Calculated properties

LDA run on monoclinic As1 Cl1 Fe1 Zn1 [#8], +2.4% biaxial strain in the (001) plane, other dimensions held finished: magnetic moment = 0.00 μB/atom
r2SCAN run on Sr2LaNbO6 [P4/mmm] finished: formation energy = -2.98 eV/atom
r2SCAN run on rhombohedral Ag7 Cu1 O4 [#166] finished: lattice constant a = 6.978 Å, lattice constant c = 14.62 Å, density = 7.132 g/cm³, mean distance to the nearest neighbour = 2.005 Å
vdW-DF-cx run on orthorhombic Ni3 Pb2 Zn3 [#25] finished: formation energy = 0.12 eV/atom
r²SCAN+rVV10 run on hexagonal As1 I1 W1 [#187], on the lattice of WPI finished: density of states within about 0.2 eV of the Fermi level = 0.730 states/eV per atom
PET-OMat-S (machine-learned potential) run on rhombohedral Ag1 Cr1 Se2 [#160], +3% biaxial strain in the (11-20) plane, other dimensions held finished: energy relative to the unstrained cell = 16.78 meV/atom, mean in-plane stress, positive in tension = 3.829 GPa
PBE run on hcp Ni [#194], +1.5% biaxial strain in the (0001) plane finished: magnetic moment = 0.65 μB/atom [experiment: unstrained Ni (Fm-3m): saturation moment per atom = 0.6 μB (bulk)]
AM05 run on antiperovskite Ti₃InC finished: density of states within about 0.2 eV of the Fermi level = 0.656 states/eV per atom
vdW-DF-cx run on orthorhombic Co6 Mn1 [#63] (remark: doubtful) finished: density of states within about 0.4 eV of the Fermi level = 1.433 states/eV per atom, spin polarisation near the Fermi level = -20.56 %, largest spin moment on one atom = 1.225 μB
PBEsol run on Ga5AlN6 [P31m] finished: formation energy = -0.76 eV/atom
PBEsol run on SC16 AlAs finished: elastic constant C44 = 44.04 GPa
PBEsol run on rhombohedral Al1 As1 In1 P1 [#160] (remark: without LO-TO splitting) finished: highest zone-center phonon = 377 cm-1
r2SCAN run on orthorhombic Hf1 O4 Sn1 [#30] finished: formation energy = -2.88 eV/atom
PBEsol run on orthorhombic Ge1 O4 Ti1 [#65] (remark: doubtful) finished: formation energy = -2.46 eV/atom
PBE+U run on orthorhombic Cr1 Ge1 Na2 O5 [#18] finished: largest spin moment on one atom = 2.110 μB
HSE06+D3(BJ)-ATM run on tetragonal Ag1 In1 Nb2 O7 [#119], at 2.5 GPa finished: calculated smallest direct gap = 0.844 eV
r2SCAN run on orthorhombic Al1 Mo3 Nb3 Pt1 [#25], -2.25% biaxial strain in the (100) plane finished: density of states within about 0.2 eV of the Fermi level = 1.052 states/eV per atom
PBEsol run on wolframite-type NiWO₄, -3.6% uniaxial strain along [001] finished: hole mass (harmonic mean over directions) = 0.985 m_e, largest spin moment on one atom = 1.506 μB, energy relative to the unstrained cell = 10.67 meV/atom, uniaxial stress, positive in tension = -8.787 GPa [experiment: NiWO4 (P2/c): ordered moment = 2.25 μB (for Ni, by neutron diffraction, on a single crystal)]
LDA run on hexagonal As1 Hf2 P1 Ru2 [#174] finished: lattice constant a = 6.368 Å, lattice constant c = 7.673 Å, density = 12.29 g/cm³, mean distance to the nearest neighbour = 2.504 Å
r2SCAN run on monoclinic Ga1 In3 N4 [#6] (remark: without LO-TO splitting) finished: highest zone-center phonon = 624 cm-1
rSCAN run on monoclinic Al3 O6 Sc1 [#6] finished: hole mass (harmonic mean over directions) = 2.366 m_e
r²SCAN+D3(BJ) run on tetragonal K1 Li1 Se1 [#129], -0.8% uniaxial strain along [100] finished: calculated smallest direct gap = 3.369 eV
PBE0@PBE run on monoclinic Ge1 N2 O1 Si1 [#9], +1.5% biaxial strain in the (100) plane finished: calculated smallest direct gap = 5.757 eV
PBEsol run on cubic Ba1 Hf1 S3 [#221] finished: formation energy = -1.87 eV/atom
PBE run on Co3PdFe3 [R3] finished: magnetic moment = 1.87 μB/atom
PBE run on CrCoNi2B4 [Pm], -1.5% biaxial strain in the (001) plane finished: volume = 8.0 Å³/atom
PBEsol run on tetragonal S6 Te1 W1 [#123] finished: density = 3.650 g/cm³, mean distance to the nearest neighbour = 2.360 Å, lattice constant a = 4.822 Å, lattice constant c = 9.860 Å, mean distance from the Te site to its 6 nearest neighbours = 2.492 Å
PBE run on orthorhombic Cd2 Mg1 S4 Zn1 [#47], at 6 GPa finished: longest distance from S to its first shell of neighbours = 2.651 Å, change in volume = -6.590 %
PET-OMat-S (machine-learned potential) run on wurtzite InN [P63mc] finished: volume = 16.1 Å³/atom [experiment: volume = 15.39 Å³/atom (diffraction)]
PBE run on orthorhombic Hf3 O8 Zr1 [#65], +3.6% shear strain between [001] and [100] finished: hole mass (harmonic mean over directions) = 2.122 m_e, energy relative to the unstrained cell = 5.272 meV/atom, shear stress = 3.655 GPa
PBEsol run on MgReS4 [P2/m] finished: mean distance from the Mg site to its 6 nearest neighbours = 2.562 Å
rev-vdW-DF2 run on rhombohedral Br1 I1 Ni1 [#160] finished: largest spin moment on one atom = 1.232 μB